formula; symmetry; system; theory; remark; result; observed
HfZrTi2O8; C222; -; DFT (PBE); -; volume per atom 13 Å^3/atom; -
Na5AuO2S; P4/mmm; -2.4% (001) biaxial strain; PBE0@PBE; -; theoretical band gap Eg 4.2 eV; -
W4S5Se3; Cm; Cm configuration, 40% heteroatomic pairs; DFT (PBE); -; theoretical band gap Eg 0.8 eV; -
cubic MoC; Fm-3m; -; DFT (PBEsol); without LO-TO splitting; ω_max(Γ) 408 cm-1; -
Au2AgSn; P-6m2; -; DFT (PBEsol); -; volume per atom 21 Å^3/atom; -
CuAu-I ordered InGaAs2; P-4m2; -; DFT (PBE); -; bulk modulus K 53 GPa; -
Mg2ZrSnO6; P4/mmm; -; MACE-MPA-0 (machine-learned potential); -; E_f -2.1 eV/atom; -
beta-NaS; -; -; GW (G₀W₀@PBE); -; theoretical band gap Eg 2.9 eV; -
HfTiS2Se2; -; two-dimensional crystal, -0.8% in-plane biaxial strain; DFT (PBEsol); -; "energy relative to the unstrained structure 1.367 meV atom⁻¹; mean in-plane stress (σxx + σyy)/2 (negative in compression) -0.748 N/m"; -
Na2HCl; R-3m; -1.6% biaxial strain in the (0001) plane; MACE-MPA-0 (machine-learned potential); -; volume per atom 18 Å^3/atom; -
Ga3Al2P2Sb3; Imm2; -; r2SCAN meta-GGA; -; harmonic average of the effective mass of holes over crystal directions 0.188 m0; -
SnSi3C2Ge2; Cmm2; -; SCAN; doubtful: it includes the strain energy of another functional's geometry; E_f 0.4 eV/atom; -
Ag2In2PF; P4mm; under an applied pressure of 10 GPa; DFT-LDA; -; density of states within about 0.2 eV of the Fermi energy 0.275 states/eV per atom; -
WTeSe; -; two-dimensional crystal; DFT (PBE); doubtful; conduction band minimum below the vacuum level 3.3 eV; -
IrWO5; I4mm; -; DFT (PBE); -; E_f -1.3 eV/atom; -
cubic SrMnO3; -; under an applied pressure of 4.5 GPa; DFT (PBEsol); -; volume per atom 11 Å^3/atom; SrMnO3 (P63/mmc) at ambient pressure: volume 11.64 Å³/atom (diffraction)
zeta′-Au5Sn; -; -; PBE+D3(BJ); doubtful: it includes the strain energy of another functional's geometry; E_f -0.1 eV/atom; formation enthalpy -34.8 kJ/mol, or -0.0601 eV/atom (ζ′, hcp)
B2 NiAl; Pm-3m; +0.75% biaxial strain in the (111) plane; EAM (force field); -; "energy relative to the unstrained structure 1.403 meV atom⁻¹; average in-plane stress (σxx + σyy)/2 (tensile > 0) 2.600 GPa"; -
WMoS2Se2; P3m1; -; vdW-DF-cx; -; theoretical band gap Eg 0.7 eV; WMoS2Se2 (alloy, P63/mmc): optical gap 1.74 eV (nanostructure, UV-Vis absorbance)
Ca3Ag3P2Sb; P-6; -; PET-OMat-S (machine-learned potential); -; "elastic stiffness constant C44 34.64 GPa; Poisson's ratio (Hill) 0.263; polycrystalline P-wave velocity 4.392 km/s; polycrystalline shear wave velocity 2.491 km/s; Debye temperature ΘD from the average sound velocity 294.5 K"; -
MnGeSb2TeSe4; Cm; -; PET-OMat-S (machine-learned potential); -; E_f -0.2 eV/atom; -
Li4Pd3AuPb4; C222; -; DFT (PBE); doubtful: it includes the strain energy of another functional's geometry; E_f -0.3 eV/atom; -
ScInAl2O6; P-3m1; under an applied pressure of 9 GPa; GW (G₀W₀@PBE); -; theoretical min. direct gap 5.317 eV; -
Ti4VCN4; Immm; -1.5% biaxial strain in the (001) plane; r2SCAN meta-GGA; -; "maximum first-shell bond length around titanium 2.143 angstrom; (001) out-of-plane strain 0.934 %"; -
Ge5SSeTe3; Cm; -; r2SCAN meta-GGA; -; theoretical min. direct gap 0.854 eV; -
WS3; P6/mmm; -; DFT (PBE); -; "density of states within about 0.4 eV of the Fermi energy 0.538 states/eV per atom; modulus of rigidity (Hill average) 41.94 GPa; Young's modulus (Voigt–Reuss–Hill average) 106.0 GPa; elastic stiffness constant C11 156.5 GPa; elastic stiffness constant C12 36.90 GPa; elastic stiffness constant C13 21.20 GPa"; -
SrZrTe6; -; two-dimensional crystal, +1.5% in-plane biaxial strain; DFT (PBE); doubtful; vacuum work function 4.5 eV; -
CuSn2SbF8; P4mm; -; DFT-LDA; -; E_f -2.0 eV/atom; -
SrFe2B2O7; R32; -; PBE+U; -; net spin moment 0.0 Bohr magnetons per atom; -
CrMoO6; P4/mmm; -; DFT (PBEsol); -; "density 4.008 g/cm^3; average nearest-neighbor distance 1.827 angstrom; cell parameter a 3.708 angstrom; cell parameter along the c axis 7.353 angstrom; ⟨dNN⟩ (Cr site, 6-fold coordination) 1.830 angstrom"; -
RuPt; P4/mmm; -; r2SCAN+rVV10; without LO-TO splitting; ω_max(Γ) 209 cm-1; -
TiMoN2; P-6m2; -; DFT (PBEsol); -; lowest q = 0 optical phonon frequency ν_opt (minus sign if imaginary) 246.7 cm-1; -